DFT results

r2SCAN predicts that Sr5N2Se2 (C2/m) (at 6 GPa) has a calculated electronic band gap of 1.2 eV.
PET-OMat-S (machine-learned potential) predicts that Pd2AgSn (P4/mmm) has a compression modulus of 122 GPa.
PBEsol gives ZrNi2In5 (I4/mmm) (+1.5% biaxial strain in the (001) plane) a calculated electronic band gap of 0.0 eV.
N12 predicts that ZnVO3 (R-3) has a total magnetic moment per atom of 0.2 μB/atom.
SevenNet-l3i5 (machine-learned potential) gives Ru3CoAgAl4 (Fmm2) (+3.6% biaxial strain in the (001) plane) an E_strained − E_unstrained of 18.77 meV atom⁻¹ and a half-trace of the in-plane stress tensor (compression negative) of 5.924 GPa.
HISS predicts that Zr4CoSe8 (C2/m) has a maximum atom-resolved spin moment of 1.977 μB.
r2SCAN predicts that K4Au2PBi (Amm2) (+2% axial strain in the [100] direction) has an E_strained − E_unstrained of 0.452 meV atom⁻¹ and a uniaxial normal stress (compression negative) of 0.237 GPa.
WC predicts that Nb3MoRu2 intermetallic (P4/mmm) (-1.5% axial strain in the [001] direction) (remark: doubtful: the k-mesh, or the interpolation on it, may be too coarse) has a density of states N(E) averaged over approximately EF ± 0.2 eV of 0.797 states/eV per atom.
r2SCAN predicts that Li4Cl2IBr (I-4) has a calculated minimum vertical band gap of 5.395 eV.
PBEsol predicts that CoPt6Ni5 intermetallic (Immm) has a volume of 13 Å^3/atom.
MACE-MPA-0+D3(BJ) (machine-learned potential) predicts that Ga6NP3As2 (Pm) has an enthalpy of formation of -0.3 eV atom⁻¹.
PET-OMat-S (machine-learned potential) predicts that Sn4GaS8 (tin gallium sulfide) (F-43m) has a longitudinal wave velocity of the polycrystalline aggregate of 3.760 km/s, a transverse wave speed cT in a polycrystalline solid of 1.802 km/s and a Debye temperature from elastic constants of 207.3 K.
LDA gives Zn3Ga3Si2TaO14 (P321) (constrained to the Zn3Al3Si2TaO14 lattice) a calculated minimum vertical band gap of 3.216 eV.
r2SCAN gives C6H4F8N2O6 (P-1) (remark: doubtful) a harmonic average of the effective mass of holes over crystal directions of 5.847 m_0.
Measurements on Ir (Fm-3m) find a volume of 14.15 Å³/atom (diffraction). MEAM (force field) predicts that Ir (iridium) has a volume of 14 Å^3/atom.
rVV10 gives LiRhS2 (lithium rhodium sulfide) (R-3m) a calculated minimum vertical band gap of 1.053 eV.
r²SCAN+rVV10 predicts that SnSiTe3 (P-31m) (-0.75% biaxial strain parallel to (0001)) has a calculated electronic band gap of 0.0 eV.
TM gives Hf2NiAl3 intermetallic (R-3m) a density of states N(E) averaged over approximately EF ± 0.2 eV of 0.823 states/eV per atom.
MACE-MPA-0 (machine-learned potential) gives Zr3Pd4Sb2As2 (I-42m) an elastic tensor component C44 of 21.57 GPa, a Hill-averaged Poisson ratio of 0.371, a longitudinal wave velocity of the polycrystalline aggregate of 3.833 km/s, a transverse wave speed cT in a polycrystalline solid of 1.736 km/s and a Debye temperature from elastic constants of 209.1 K.
PBEsol+DMFT gives WNb2S6 (tungsten niobium sulfide) (P-6m2) a maximum PM-phase persistent d-shell moment of 0.225 μB, a max. instantaneous d moment of 1.689 μB and a quasiparticle mass enhancement 1/Z of 1.145.
PET-OMAD-S (machine-learned potential) gives LaYSbBi (R3m) a volume of 32 Å^3/atom.
r2SCAN predicts that Cs2NaZnF6 (cesium sodium zinc fluoride) (Fm-3m) (-1% biaxial strain parallel to (111)) (remark: doubtful: the average over energy may be far from the value at the Fermi level itself, and can even change the other way) has a density of states N(E) averaged over approximately EF ± 0.2 eV of 0.903 states/eV per atom.
BEEF-vdW predicts that PtF2 (platinum(II) fluoride) (Pa-3) has a density of states N(E) averaged over approximately EF ± 0.4 eV of 0.744 states/eV per atom.
TM gives RuPtPdNi5 intermetallic (P4/mmm) a volume of 12 Å^3/atom.